DFT results

[DFT-HSE06] rhombohedral manganese(II) selenide (#166): computed band-gap energy = 2.52 eV [expt.: MnSe (NaCl type, Fm-3m): band gap = 2.5 eV]
[DFT-r2SCAN] cubic HfAuAl (#216) (remark: without LO-TO splitting): highest-frequency Γ mode without LO–TO splitting = 258 cm⁻¹
[MACE-MPA-0 (machine-learned potential)] trigonal Hf₃Ti₃C₄ (#156): formation enthalpy = -0.75 eV per atom
[MACE-MPA-0 (machine-learned potential)] orthorhombic InNa₃O₂ (#47): shear modulus (VRH average) = 24.18 GPa, polycrystalline Young's modulus (Hill) = 59.08 GPa, ω_max(Γ) of the simulation cell = 395.2 cm⁻¹, polycrystalline Poisson's ratio ν (Hill average) = 0.221, polycrystalline P-wave velocity = 4.489 km/s, polycrystalline transverse sound velocity = 2.686 km/s
[DFT (LDA)] Fe3Ge (Fm-3m): cell volume per atom = 10.9 Å³/atom [expt.: Fe3Ge (P63/mmc): volume = 12.21 Å³/atom (diffraction)]
[DFT-PBE] rhombohedral Pb₂HfTiO₆ (#160): hole effective mass mh* harmonically averaged over directions = 0.702 m_0, relative energy vs. the P4/mmm polymorph = -31.89 meV atom⁻¹
[GFN1-xTB (tight binding)] orthorhombic W₃VS₈ (#25), uniaxial strain ∥ [100]: +1.6%: electronic DOS in a window of about ±0.4 eV centered on the Fermi energy = 0.401 states/eV per atom, elastic strain energy = 2.233 meV atom⁻¹, uniaxial stress (tension positive) = 2.515 GPa
[rev-vdW-DF2] rhombohedral CaHfAs₂ (#166): formation enthalpy = -1.20 eV per atom
[DFT-r2SCAN] monoclinic SrMnGaF₇ (#5): maximum spin magnetic moment on a single atom = 4.620 μB
[r2SCAN+D3(BJ)] hexagonal MoWS₄ (#187): formation enthalpy = -1.02 eV per atom
[PET-OMat-S (machine-learned potential)] Ag5Cl4Br (I4/mmm): elastic stiffness constant C44 = 7.73 GPa
[Tersoff (force field)] wurtzite gallium(III) nitride (#186) (remark: without LO-TO splitting): highest-frequency Γ mode without LO–TO splitting = 788 cm⁻¹ [expt.: highest zone-centre phonon = 692 cm⁻¹ (300 K, inelastic x-ray scattering)]